NaLiAg2HfS4 (P-42m, tetragonal) was studied in SCAN, where its theoretical smallest direct gap equals 2.863 eV.
Within r2SCAN+D4, SrZnCdF6 (P312) (+1% biaxial strain in the (0001) plane) is found to have a theoretical smallest direct gap of 4.996 eV.
In experiments on FeCo (Pm-3m), the volume is 11.66 Å³/atom (diffraction). Within MACE-MPA-0 (machine-learned potential), FeCo (Amm2, orthorhombic) is found to have a volume of 12 Å³ per atom.
Mg2Y2LuIn (P-3m1, trigonal) was studied in OFR2, where its volume equals 26 Å³ per atom.
Gd2Ru3Pt (R-3m, rhombohedral) was studied in HSE06, where its net moment equals 2.3 μB per atom.
Within r2SCAN+SOC, Ag2CuSiTe4 (I-42m, tetragonal) (uniaxial strain ε = +1% along [001]) is found to have a density of states within about 0.2 eV of the Fermi level of 0.451 states/eV per atom, an energy relative to the unstrained cell of 0.260 meV/atom and a uniaxial stress, positive in tension of 0.324 GPa.
RbCsMgBrCl3 (I4mm, tetragonal) was studied in PET-OMAD-S (machine-learned potential) (remark: without LO-TO splitting), where its top optical phonon equals 260 cm⁻¹.
Within HSE06, CuAl2PSe2 (I-4m2, tetragonal) is found to have a theoretical band gap of 2.1 eV.